[WC] hexagonal ZrTiVN (P-6m2, hexagonal), biaxial ε_∥ = -3%, (0001) plane: calculated band gap E_g = 0.00 eV
[GW (G0W0 from PBE)] 2H-SnS2 (P-3m1), -3% uniaxial strain along [11-20]: calculated band gap E_g = 1.92 eV; vs measured: unstrained SnS2 (CdI2 type, P-3m1): band gap = 2.21 eV (single crystal, 300 K, indirect, allowed transitions, optical absorption)
[rSCAN] cubic BiSi3 (Im-3m, cubic), biaxial ε_∥ = +2%, (001) plane: calculated band gap E_g = 0.00 eV
[optB88-vdW] monoclinic Ge2Bi2Te5 (Cm, monoclinic), biaxial ε_∥ = +1%, (010) plane: calculated band gap E_g = 0.22 eV
[GGA-PBEsol] orthorhombic Na3CuO2 (Ibam, orthorhombic), biaxial ε_∥ = -2.4%, (001) plane: calculated band gap E_g = 1.48 eV
[vdW-DF] hexagonal Ti3ReSe8 (P-6m2, hexagonal), at a pressure of 0.5 GPa: calculated band gap E_g = 0.00 eV
[GGA-PBE] rhombohedral MoCoNiSi3 (R3m, rhombohedral), biaxial ε_∥ = +0.8%, (0001) plane: calculated band gap E_g = 0.00 eV
[HSE06+D3(BJ)-ATM] orthorhombic InGa2As2Sb (Imm2, orthorhombic), +2% biaxial strain in (001), no Poisson relaxation (remark: doubtful: the step to a band edge, which was taken from another method's bands, may not hold here): calculated band gap E_g = 0.00 eV
[GGA-PBEsol] tetragonal Cd5S2Se2Te (I-4m2, tetragonal), -3% strain applied along the [001] axis: calculated band gap E_g = 0.50 eV
[GGA-PBEsol] monoclinic TiGeSiN4 (Cm, monoclinic): calculated band gap E_g = 0.00 eV
[GGA-PBEsol] tetragonal Mn3PtO (P-4m2, tetragonal): calculated band gap E_g = 0.00 eV
[HSE] alpha-BiBO, -1.6% strain applied along the [001] axis: calculated band gap E_g = 5.24 eV; vs measured: unstrained BiB3O6 (C2): band gap = 4.55 eV (single crystal)